Computed values

| compound | space group | case | theory | remark | result | experiment |
|---|---|---|---|---|---|---|
| LaCuRuGe2 | F222 | - | r2SCAN | - | lattice constant a 5.906 Å; lattice constant b 5.909 Å; lattice constant c 10.64 Å; density 8.028 g/cm³; mean distance to the nearest neighbour 2.614 Å; mean distance from Cu to its 4 nearest neighbours 2.453 Å | - |
| KAgRuF₆ | No. 149 | - | r2SCAN | - | lattice constant a 6.010 Å; lattice constant c 5.020 Å | - |
| TlCuS | No. 129 | - | r2SCAN+rVV10 | - | lattice constant a 3.857 Å; lattice constant c 8.252 Å | a = 3.922, c = 8.123 Å (X-ray diffraction) |
| Nb₄O₅ | No. 137 | bismuth atom occupying a niobium lattice site (BiNb), on 1 of 16 sublattice sites | r2SCAN | - | lattice constant a 6.712 Å; lattice constant c 4.886 Å; mean distance from the doped site to its 5 nearest neighbours 2.388 Å; change in volume per atom 3.101 % | - |
| HfCoNiSi₃ | No. 160 | gold atom occupying a nickel lattice site (AuNi), on 1 of 4 sublattice sites | r2SCAN | - | lattice constant a 3.899 Å; lattice constant c 19.94 Å; mean distance from the doped site to its 7 nearest neighbours 2.632 Å; change in volume per atom 1.088 % | - |
| Co₃Pd₂ | No. 156 | silver atom occupying a palladium lattice site (AgPd) (site 2 of 4), 25% Ag doping | r2SCAN | - | lattice constant a 2.652 Å; lattice constant c 21.11 Å; mean distance from the doped site to its 12 nearest neighbours 2.747 Å; change in volume per atom 1.584 % | - |
| Ru2Co2CuAl5 | P4/mmm | - | PBEsol | - | lattice constant a 2.956 Å; lattice constant c 14.21 Å; density 6.933 g/cm³; mean distance to the nearest neighbour 2.508 Å; shortest distance between two atoms 2.494 Å | - |
| LaScZn₄ | No. 216 | titanium atom occupying a scandium lattice site (TiSc), on 1 of 4 sublattice sites | PBEsol | - | lattice constant a 7.561 Å; mean distance from the doped site to its 16 nearest neighbours 3.150 Å; change in volume per atom -0.958 % | - |
| BaCuZnAl | No. 160 | germanium atom occupying an aluminum lattice site (GeAl), on 1 of 8 sublattice sites | r2SCAN | - | lattice constant a 4.345 Å; lattice constant c 17.55 Å; mean distance from the doped site to its 6 nearest neighbours 2.591 Å; change in volume per atom -0.382 % | - |
| Ba₂Mg₄GaSn₃ | No. 115 | - | r2SCAN | - | lattice constant a 4.830 Å; lattice constant c 12.21 Å | - |
| Hf₅Si₃ | No. 162 | strontium atom occupying a hafnium lattice site (SrHf) (15-fold site), on 1 of 30 sublattice sites | r2SCAN | - | lattice constant a 7.887 Å; lattice constant c 5.524 Å; mean distance from the doped site to its 15 nearest neighbours 3.286 Å; change in volume per atom 1.631 % | - |
| Rb₂BaO₂ | No. 12 | nitrogen atom occupying an oxygen lattice site (NO), on 1 of 14 sublattice sites | PBEsol | - | lattice constant a 6.866 Å; lattice constant b 3.983 Å; lattice constant c 11.46 Å; mean distance from the doped site to its 6 nearest neighbours 2.844 Å; change in volume per atom 11.31 % | - |
| BeCd₃Zn₂Te₆ | No. 1 | manganese atom occupying a zinc lattice site (MnZn) (site 1 of 2), on 1 of 4 sublattice sites | r2SCAN | - | lattice constant a 4.397 Å; lattice constant b 7.291 Å; lattice constant c 11.77 Å; mean distance from the doped site to its 4 nearest neighbours 2.728 Å; change in volume per atom 0.889 % | - |
| Cu₃PS₄ | No. 31 | - | HSE06 | - | lattice constant a 7.294 Å; lattice constant b 6.347 Å; lattice constant c 6.082 Å | a = 7.282, b = 6.339, c = 6.075 Å (diffraction, on the paper's own axes) |
| HPbSeBr | C2/m | - | r2SCAN+rVV10 | - | lattice constant a 11.54 Å; lattice constant b 4.338 Å; lattice constant c 9.094 Å | - |
| BaMg₆Al₂ | No. 123 | cadmium atom occupying a magnesium lattice site (CdMg) (12-fold site), on 1 of 48 sublattice sites | r2SCAN | - | lattice constant a 4.823 Å; lattice constant c 9.706 Å; mean distance from the doped site to its 12 nearest neighbours 3.190 Å; change in volume per atom -0.302 % | - |
| GeAs2Te4 | R-3m | C substituting for As, 1 in 8 | r2SCAN+rVV10 | - | lattice constant a 4.071 Å; lattice constant c 40.45 Å; mean distance from the doped site to its 6 nearest neighbours 3.002 Å; change in volume per atom -0.823 % | - |
| CsInBr₃ | No. 148 | germanium atom occupying an indium lattice site (GeIn) (site 1 of 2), on 1 of 6 sublattice sites | r2SCAN | - | lattice constant a 8.046 Å; lattice constant c 19.78 Å; mean distance from the doped site to its 6 nearest neighbours 2.745 Å; change in volume per atom -3.243 % | - |
| In₂SSe₂ | No. 109 | cadmium atom occupying an indium lattice site (CdIn), on 1 of 12 sublattice sites | r2SCAN | - | lattice constant a 7.440 Å; lattice constant c 12.22 Å; mean distance from the doped site to its 4 nearest neighbours 2.648 Å; change in volume per atom -0.626 % | - |
| Y2ScGa9 | P4/mmm | Ti substituting for Y, 1 in 4 | PBEsol | - | lattice constant a 4.113 Å; lattice constant c 12.34 Å; mean distance from the doped site to its 12 nearest neighbours 2.861 Å; change in volume per atom -3.214 % | - |
| PtTe2 | P-3m1 | - | PBEsol | - | lattice constant a 4.045 Å; lattice constant c 5.150 Å | a = 4.026, c = 5.221 Å (Cd(OH)2 type, 293 K, X-ray powder diffraction) |
| skutterudite LaRu₄As₁₂ | - | iridium atom occupying a ruthenium lattice site (IrRu), on 1 of 8 sublattice sites | r2SCAN | - | lattice constant a 8.547 Å; mean distance from the doped site to its 6 nearest neighbours 2.476 Å; change in volume per atom 0.089 % | - |
| rutile SnO₂ | - | phosphorus atom occupying an oxygen lattice site (PO), 3.12% P doping | r2SCAN | - | lattice constant a 4.815 Å; lattice constant c 3.222 Å; mean distance from the doped site to its 3 nearest neighbours 2.362 Å; change in volume per atom 3.014 % | - |
| B1 InAs | - | silicon atom occupying an arsenic lattice site (SiAs), on 1 of 16 sublattice sites | r2SCAN | - | lattice constant a 5.682 Å; mean distance from the doped site to its 6 nearest neighbours 2.849 Å; change in volume per atom -0.072 % | - |
| InGa₃N₂Sb₂ | No. 5 | - | r2SCAN | - | lattice constant a 11.63 Å; lattice constant b 5.392 Å; lattice constant c 5.539 Å | - |
| Sc2NiAl8 | P4/mmm | Zr substituting for Sc, 1 in 8 | r2SCAN | - | lattice constant a 4.110 Å; lattice constant c 10.69 Å; mean distance from the doped site to its 12 nearest neighbours 2.896 Å; change in volume per atom 0.000 % | - |
| KIO₃ | No. 146 | chlorine atom occupying an oxygen lattice site (ClO) (site 2 of 4), on 1 of 24 sublattice sites | r2SCAN | doubtful: the k-mesh, or the interpolation on it, may be too coarse | lattice constant a 12.86 Å; lattice constant c 7.967 Å; mean distance from the doped site to its nearest neighbour 2.742 Å; change in volume per atom 4.658 % | - |
| Sr₂Ag₃Zn₄Sn | No. 21 | cadmium atom occupying a zinc lattice site (CdZn) (site 1 of 3), on 1 of 12 sublattice sites | r2SCAN | - | lattice constant a 6.314 Å; lattice constant b 6.319 Å; lattice constant c 11.22 Å; mean distance from the doped site to its 4 nearest neighbours 2.758 Å; change in volume per atom 1.204 % | - |
| In₂Ga₂BAs₅ | No. 8 | nitrogen atom occupying an arsenic lattice site (NAs) (site 2 of 5), on 1 of 15 sublattice sites | r2SCAN | - | lattice constant a 13.05 Å; lattice constant b 3.941 Å; lattice constant c 9.677 Å; mean distance from the doped site to its nearest neighbour 1.483 Å; change in volume per atom -3.976 % | - |
| 6R-CaSi₂ | No. 166 | - | r2SCAN | - | lattice constant a 3.869 Å; lattice constant c 30.38 Å | a = 3.855, c = 30.6 Å (C12) |
| DyOCl | P4/nmm | - | PBEsol | - | lattice constant a 3.861 Å; lattice constant c 6.590 Å; density 7.231 g/cm³; mean distance to the nearest neighbour 2.496 Å; mean distance from Dy to its 4 nearest neighbours 2.236 Å | a = 3.911 Å (PbFCl type) |
| In₃AlAs₂Sb₂ | No. 5 | - | r2SCAN | - | lattice constant a 8.783 Å; lattice constant b 12.45 Å; lattice constant c 6.225 Å | - |